r2SCAN run on Y2Ta2O5N2 (I4122) finished: G = 99 GPa, modulus of elasticity = 251 GPa
HSE06 run on trigonal Al12Zr2HfC12 (#164) finished: theoretical electronic band gap = 0.00 eV
r2SCAN run on cubic Mn2Sb (dimanganese antimonide) (#216), elements: metals (remark: another defect is cheaper) finished: minimum swap energy ΔE_swap over pairs of unlike atoms = 2.11 eV
r2SCAN run on ZnSiAs2 (P-42c), (110) surface finished: surface energy = 0.74 J/m^2
RPBE run on orthorhombic AlPt8Pd4Ni (#38), (117) slab finished: RPBE ΔE_ads(*H) = -0.48 eV, RPBE E_ad(OH) = 0.10 eV, difference in adsorption energy (H minus OH) calculated with the RPBE functional = -0.58 eV
PBEsol run on tetragonal HfSr2GeO6 (#141) finished: magnetic moment = 0.00 μB/atom
r2SCAN run on tetragonal TiAl3 (titanium trialuminide) (#139) finished: average volume per atom = 15.6 Å³/atom
r2SCAN run on tausonite (strontium titanium oxide), (210) slab finished: surface energy = 1.25 J/m^2
a learned potential, on slabs that it relaxed and DFT didn't run on cubic RuZr2Sb2 (#224) finished: Wulff-averaged surface energy from slabs optimized by a machine learning interatomic potential without DFT relaxation = 1.23 J/m^2, fractional contribution of the dominant facet family to the Wulff surface area, using MLFF-relaxed rather than DFT-relaxed slabs = 72 %, flatness of the Wulff construction from slabs optimized with a machine-learned interatomic potential and not with DFT = 1, equilibrium morphology elongation (slabs optimised with an ML potential, not with DFT) = 1, Wulff shape sphericity (MLIP-relaxed slabs, no DFT relaxation) = 0.97
HSE06 run on orthorhombic Zn3(AsO4)2 (zinc orthoarsenate) (#64) finished: average volume per atom = 11.0 Å³/atom; vs experiment: Zn3(AsO4)2 (P21/c): volume = 11.87 Å³/atom (diffraction)
r2SCAN run on Zr3ZnC (Cmcm), interstitial He (remark: in a cell of 20 atoms) finished: binding energy (BE) of one additional He atom = -2.03 eV, relaxation volume of one He interstitial = 5.5 Å^3
r2SCANh run on triclinic PdHg6Ag12Ge5S24 (#1) finished: theoretical electronic band gap = 0.49 eV